Crystal & Symmetry & Case & experiment & Method & Remark & Calculated smallest direct gap [eV] \\
\hline
Y2Sc2AlN5 & Cm & - & - & DFT (PBEsol) & - & 0.821 \\
AlGaO3 & R3c, #161 & under biaxial strain of +3.6% in the (0001) plane & AlGaO3 (alloy, R-3c): band gap 6.45 eV (film, XPS energy-loss onset) & DFT (PBE) & - & 2.847 \\
ordered ZrSnS3.5Se0.5 & P3m1, #156 & at p = 1 GPa & - & HSE06@PBE & - & 2.152 \\
ordered Mg0.25Zn0.75O & Cm, #8 & - & Mg0.25Zn0.75O (alloy, wurtzite, P63mc): band gap 3.8 eV (film, 300 K, optical absorption) & PBE0@PBE & - & 3.757 \\
2H-AlAuO2 & - & under biaxial strain of +0.5% in the (0001) plane & - & DFT (PBEsol) & - & 1.791 \\
ordered ZnS0.5Se0.5 & P3m1, #156 & - & - & HSE06+D3(BJ) & - & 2.715 \\
gamma-AgI & - & under biaxial strain of +3% in the (001) plane & unstrained AgI (zincblende, F-43m): band gap 2.8 eV & hybrid DFT (HSE06) & - & 2.442 \\
zinc-blende AlAs & F-43m & at 3 GPa & AlAs (F-43m) at ambient pressure: smallest direct gap 3.13 eV & GLLB-SC & - & 3.550 \\
chalcopyrite As2GeZn & I-42d, #122 & - & band gap 1.15 eV (chalcopyrite, at Γ) & HSE03 & - & 0.907 \\
rhombohedral Al4C3 & - & under biaxial strain of +1.5% in the (0001) plane & - & DFT (r2SCAN) & - & 2.338 \\
Cl6Cs2InLi & P4/mmm, #123 & under biaxial strain of -1.6% in the (001) plane & - & HSE06@PBE & - & 2.508 \\
AuF6Li & R-3, #148 & - & - & DFT-LDA & - & 2.074 \\
MoSn2 & P6222, #180 & under biaxial strain of +0.8% in the (0001) plane & - & DFT (PBE) & - & 0.278 \\
pyrochlore Ge2In2O7 & - & under biaxial strain of +1.2% in the (001) plane & unstrained Ge2In2O7 (C2/m): band gap 4.43 eV & HSE06@PBE & - & 2.826 \\
AsCd2I & R3m, #160 & - & - & hybrid DFT (HSE06) & - & 0.519 \\
Cs2Se4Si & C2/m, #12 & - & - & r2SCAN0 & - & 3.803 \\
B1 FK & - & +1.5% axial strain in the [111] direction & unstrained FK (rock-salt, Fm-3m): band gap 11.0 eV (approximate) & HSE06@PBE & - & 8.363 \\
Al2N3Sc & P3m1, #156 & biaxially strained by +2% in the (0001) plane, cell otherwise fixed & - & PBE0 & - & 4.996 \\
Ruddlesden-Popper O4Sr2Zr & I4/mmm, #139 & - & - & RPBE & - & 3.381 \\
4H-CSi & - & under biaxial strain of -0.8% in the (0001) plane & unstrained CSi (3C, F-43m): smallest direct gap 6.0 eV (298 K) & DFT (PBEsol) & - & 3.204 \\
ordered Mg0.5Zn0.5O & R-3m, #166 & -0.75% axial strain in the [0001] direction & Mg0.5Zn0.5O (alloy, P63mc): band gap 4.5 eV (film) & HSE06@PBE & - & 4.901 \\
IIn & - & isolated sheet & - & HSE06@PBE & - & 2.542 \\
Ag3PS4 & Pmn21, #31 & under biaxial strain of +1.2% in the (001) plane & unstrained Ag3PS4 (Pmn21): band gap 2.43 eV (powder, diffuse reflectance) & DFT-LDA & - & 1.087 \\
AlN3ScY & Imm2, #44 & under biaxial strain of -3% in the (010) plane & - & GLLB-SC & - & 2.647 \\
Br2CsISn perovskite & P4/mmm, #123 & - & Br2CsISn (alloy, Pm-3m): band gap 1.65 eV (optical absorption onset) & GW (G₀W₀@PBE) & - & 0.961 \\
Cd2PbS3 & Cc, #9 & -1.2% axial strain in the [010] direction & - & DFT (PBEsol) & - & 2.010 \\
CoPZr & F-43m, #216 & - & - & DFT (PBE) & - & 2.026 \\
ordered MoSe1.25S0.75 & Cm, #8 & -0.5% axial strain in the [010] direction & - & GFN1-xTB (tight binding) & - & 1.298 \\
Ti2Se3S3 & - & sheet & - & r2SCANh & doubtful: the step to a band edge, which was taken from another method's bands, may not hold here & 0.959 \\
HfO2 & I41/amd & on the lattice of TiO2 & unstrained HfO2 (phase not stated): smallest direct gap 5.9 eV & hybrid DFT (HSE06) & - & 6.463 \\
AlBN2 & P3m1 & - & - & r2SCAN+D3(BJ) & - & 2.123 \\
La3N3O4Ti2 & I-4m2, #119 & biaxially strained by -4.5% in the (001) plane, cell otherwise fixed & - & PBE0 & - & 3.133 \\